{"formula": "ordered Cd0.5Zn0.5S0.75Se0.25", "sg": "P3m1, No. 156", "case": "uniaxial ε_[1-100] = +3.6%, ε⊥ = 0", "xc": "DFT-PBEsol", "directional harmonic mean hole mass ⟨1/mh*⟩⁻¹ [mₑ]": 0.327, "strain energy [meV/atom]": 7.247, "uniaxial stress (tension positive) [GPa]": 3.057}
{"formula": "LiGaMo2O8", "sg": "P-1, No. 2", "case": "-3.6% isotropic strain within the (010) plane", "xc": "DFT-PBEsol", "remark": "doubtful: two programs disagree under PBEsol", "directional harmonic mean hole mass ⟨1/mh*⟩⁻¹ [mₑ]": 5.064}
{"formula": "GeSSe", "case": "atomically thin sheet, lattice fixed to that of SnSSe", "xc": "GLLB-SC", "directional harmonic mean hole mass ⟨1/mh*⟩⁻¹ [mₑ]": 0.479}
{"formula": "InGa2P3", "sg": "R3, No. 146", "xc": "DFT-PBE", "directional harmonic mean hole mass ⟨1/mh*⟩⁻¹ [mₑ]": 0.200}
{"formula": "spinel Y2CdS4", "case": "+1.5% isotropic strain within the (001) plane", "xc": "DFT-r2SCAN", "directional harmonic mean hole mass ⟨1/mh*⟩⁻¹ [mₑ]": 0.615, "strain energy [meV/atom]": 2.662, "avg. in-plane stress (+ = tension) [GPa]": 1.116}
{"formula": "ordered GeS0.25Se0.75", "sg": "Pm, No. 6", "case": "pressure: 1 GPa", "xc": "rev-vdW-DF2", "remark": "doubtful", "directional harmonic mean hole mass ⟨1/mh*⟩⁻¹ [mₑ]": 0.425}
{"formula": "ordered Ga0.5Al0.5As", "sg": "P3m1, No. 156", "case": "under biaxial strain of +3.6% in the (0001) plane, other dimensions fixed", "xc": "DFT-PBE", "directional harmonic mean hole mass ⟨1/mh*⟩⁻¹ [mₑ]": 0.072, "strain energy [meV/atom]": 27.99, "avg. in-plane stress (+ = tension) [GPa]": 4.925}
{"formula": "ordered KTa0.5Nb0.5O3", "sg": "R3m, No. 160", "case": "+4.5% isotropic strain within the (0001) plane", "xc": "DFT-PBE", "remark": "doubtful", "directional harmonic mean hole mass ⟨1/mh*⟩⁻¹ [mₑ]": 1.766}
{"formula": "ordered AlSb0.25As0.75", "sg": "P-43m, No. 215", "xc": "LDA+SOC", "directional harmonic mean hole mass ⟨1/mh*⟩⁻¹ [mₑ]": 0.183, "modulus of rigidity (Hill average) [GPa]": 37.64, "E_VRH [GPa]": 95.65, "stiffness matrix element C11 [GPa]": 103.7, "stiffness matrix element C12 [GPa]": 52.38}
{"formula": "Al2PAs", "sg": "P3m1", "xc": "mBJ", "directional harmonic mean hole mass ⟨1/mh*⟩⁻¹ [mₑ]": 0.398}
{"formula": "dimagnesium silicate", "sg": "Fd-3m, No. 227", "case": "under uniaxial strain of -0.8% in the [110] direction", "xc": "DFT (LDA)", "directional harmonic mean hole mass ⟨1/mh*⟩⁻¹ [mₑ]": 2.173, "strain energy [meV/atom]": 0.568, "uniaxial stress (tension positive) [GPa]": -2.513}
{"formula": "ordered Ga0.5Al0.5P0.75As0.25", "sg": "Amm2, No. 38", "xc": "DFT-PBEsol", "directional harmonic mean hole mass ⟨1/mh*⟩⁻¹ [mₑ]": 0.238}
{"formula": "In4SeS3", "sg": "P3m1", "xc": "PBE+D3(BJ)", "directional harmonic mean hole mass ⟨1/mh*⟩⁻¹ [mₑ]": 0.224, "modulus of rigidity (Hill average) [GPa]": 15.73, "E_VRH [GPa]": 40.01, "stiffness matrix element C11 [GPa]": 70.80, "stiffness matrix element C12 [GPa]": 23.34}
{"formula": "Sn3GeO8", "sg": "P2", "case": "+1% uniaxial strain along [010]", "xc": "DFT-PBEsol", "remark": "doubtful", "directional harmonic mean hole mass ⟨1/mh*⟩⁻¹ [mₑ]": 2.575}
{"formula": "ordered W0.5Mo0.5S0.25Te1.75", "sg": "Pm, No. 6", "case": "under uniaxial strain of +1% in the [100] direction", "xc": "DFT-r2SCAN", "directional harmonic mean hole mass ⟨1/mh*⟩⁻¹ [mₑ]": 1.727}
{"formula": "B2NP", "sg": "Amm2, No. 38", "xc": "r²SCAN+D4", "remark": "doubtful", "directional harmonic mean hole mass ⟨1/mh*⟩⁻¹ [mₑ]": 0.450}
{"formula": "GeSnO4", "sg": "P63", "xc": "WC", "directional harmonic mean hole mass ⟨1/mh*⟩⁻¹ [mₑ]": 3.297}
{"formula": "ordered GeZr0.5Hf0.5O3", "sg": "Amm2, No. 38", "case": "lattice fixed to that of Ge2ZrTiO6", "xc": "SCAN", "directional harmonic mean hole mass ⟨1/mh*⟩⁻¹ [mₑ]": 0.761}
{"formula": "MoSeTe", "case": "sheet, +3.6% biaxial strain in its plane", "xc": "GLLB-SC", "remark": "doubtful", "directional harmonic mean hole mass ⟨1/mh*⟩⁻¹ [mₑ]": 0.544}
{"formula": "ordered Zr0.25Ti0.75O2", "sg": "C222, No. 21", "case": "+3.6% shear, axes [100] and [010]", "xc": "DFT-r2SCAN", "remark": "doubtful: the cells may differ in a second way, such as a distortion that only some of them made, so their differences needn't come from the stated change", "directional harmonic mean hole mass ⟨1/mh*⟩⁻¹ [mₑ]": 2.624}
{"formula": "ordered Sc0.25Al0.25Ga0.5N", "sg": "Pm, No. 6", "xc": "r²SCAN+D3(BJ)", "remark": "doubtful", "directional harmonic mean hole mass ⟨1/mh*⟩⁻¹ [mₑ]": 0.620}
{"formula": "ordered ZrSn0.5Si0.5O4", "sg": "I-4m2, No. 119", "case": "under biaxial strain of +2% in the (001) plane, other dimensions fixed", "xc": "DFT-PBEsol", "directional harmonic mean hole mass ⟨1/mh*⟩⁻¹ [mₑ]": 3.376}
{"formula": "Li7NbO6", "sg": "R3", "case": "+1% biaxial strain in the (10-10) plane", "xc": "DFT-PBE", "directional harmonic mean hole mass ⟨1/mh*⟩⁻¹ [mₑ]": 1.259}
{"formula": "ordered Mg0.5Zn0.5Se", "sg": "Fd-3m, No. 227", "xc": "DFT-PBEsol", "directional harmonic mean hole mass ⟨1/mh*⟩⁻¹ [mₑ]": 0.527, "E − E(R-3m ordering) [meV/atom]": -0.012}
{"formula": "Mo4S7Se", "sg": "P3m1", "xc": "GFN1-xTB (tight binding)", "remark": "doubtful: it relaxed to a cell whose proportions differ from the given one's by over 8%", "directional harmonic mean hole mass ⟨1/mh*⟩⁻¹ [mₑ]": 1.097}
{"formula": "ordered W0.5Mo0.5O3", "sg": "Pmm2, No. 25", "case": "under uniaxial strain of +1.5% in the [001] direction", "xc": "MS2", "remark": "doubtful", "directional harmonic mean hole mass ⟨1/mh*⟩⁻¹ [mₑ]": 1.635}
{"formula": "ordered Hf0.5Zr0.5S2", "case": "atomically thin sheet", "xc": "WC", "directional harmonic mean hole mass ⟨1/mh*⟩⁻¹ [mₑ]": 0.249}
{"formula": "K3SbS4", "sg": "Cmc21", "case": "+2% biaxial strain in the (001) plane, other dimensions held", "xc": "DFT-PBE", "directional harmonic mean hole mass ⟨1/mh*⟩⁻¹ [mₑ]": 1.996, "strain energy [meV/atom]": 2.256, "avg. in-plane stress (+ = tension) [GPa]": 0.620}
{"formula": "tungsten(IV) sulfide", "sg": "P6_3/mmc, No. 194", "case": "+2.4% isotropic strain within the (0001) plane", "experiment": "WS2 (single layer, P63/mmc): hole mass = 0.4 m_e (monolayer, film, 110 K, ARPES)", "xc": "DFT-PBE", "directional harmonic mean hole mass ⟨1/mh*⟩⁻¹ [mₑ]": 0.552}
{"formula": "Ga5AlN6", "sg": "Cm, No. 8", "case": "under uniaxial strain of -2.4% in the [010] direction", "xc": "DFT (LDA)", "directional harmonic mean hole mass ⟨1/mh*⟩⁻¹ [mₑ]": 0.480}
{"formula": "ordered Hf0.25Zr0.75O2", "sg": "Amm2, No. 38", "case": "+3.6% shear, axes [001] and [010]", "xc": "DFT-PBEsol", "remark": "doubtful", "directional harmonic mean hole mass ⟨1/mh*⟩⁻¹ [mₑ]": 1.732}
{"formula": "SiGe5N8", "sg": "Pm", "case": "+1.5% biaxial strain in the (001) plane", "xc": "DFT (LDA)", "remark": "doubtful", "directional harmonic mean hole mass ⟨1/mh*⟩⁻¹ [mₑ]": 1.443, "strain energy [meV/atom]": 5.731}